When tetragonal Ca4ZnSe5 in I-4m2 is calculated with r2SCAN meta-GGA, the hole eff. mass (directional harmonic avg.) is 1.681 m_0.

We ran HSE03 on In2PBi in R3m (on the lattice of In2PSb) and found that its calculated band gap is 0.00 eV.

We ran WC on tetragonal KCdPO4 in I-4 and found that its calculated Eg^dir is 3.657 eV.

We ran r2SCAN meta-GGA on zinc-blende CdO and found that its volume is 16.5 Å^3/atom. In the lab, CdO (Fm-3m) shows a volume of 12.94 Å³/atom (diffraction).